DFT results

* Li2MgNi2 in R-3m: DFT-PBEsol density 4.08 g/cm³, energy above competing phases 168 meV/atom, states at Fermi level 0.65 per eV per atom
* AgMg23Cd7GaO32 in Cm, (010) surface plane: DFT-r2SCAN surface energy 1.35 J/m²
* Mn2Co8Ir10B in P63/mmc, (0001) surface: DFT-r2SCAN work function 4.99 eV
* TaVC2 in I4_1/amd, (001) surface plane: DFT-r2SCAN work function 3.87 eV
* YBeSiO4(OH) in P2_1/c: DFT-HSE06 calculated band gap 6.76 eV
* K2Mg2BiSb in P4mm: DFT-r2SCAN formation energy -0.69 eV per atom
* YTi3O6 in P-1: DFT-r2SCAN density 4.47 g/cm³, energy above competing phases 72 meV/atom, cohesive energy 6.82 eV/atom
* Mg11Cd6Zn12SnSe30 in P1: HSEsol volume 25.0 Å³ per atom
* Li5Te2Br in Imm2: DFT-r2SCAN density 3.14 g/cm³, energy above competing phases 51 meV/atom, cohesive energy 3.00 eV/atom
* TiF4 in I4_1/a: r²SCAN+U+rVV10 formation energy -3.57 eV per atom [experimental value: TiF4 (Pnma): formation enthalpy = -3.41 eV/atom (298 K)]
* Ca3YS4 in Pmmm: DFT-r2SCAN calculated band gap 0.00 eV
* hexacelsian (BaAl2Si2O8) in P-3, (01-11) surface plane: DFT-r2SCAN surface energy 0.92 J/m²
* TiCoGa5 in P4/mmm, (113) surface plane, no spin: r²SCAN+rVV10 surface energy 1.36 J/m²
* tetragonal PrVO4 in I4_1/amd: DFT-HSE06 (remark: 4f levels left out) calculated band gap 4.53 eV [experimental value: band gap = 3.06 eV (optical absorption)]
* Ag4Ru4O13 in F-43m, Va_O⁰ center: DFT-r2SCAN change of the net moment by a vacancy 2 μB
* YSn4Te2 in P-3m1, (0001) surface plane: DFT-PBEsol surface energy 0.03 J/m²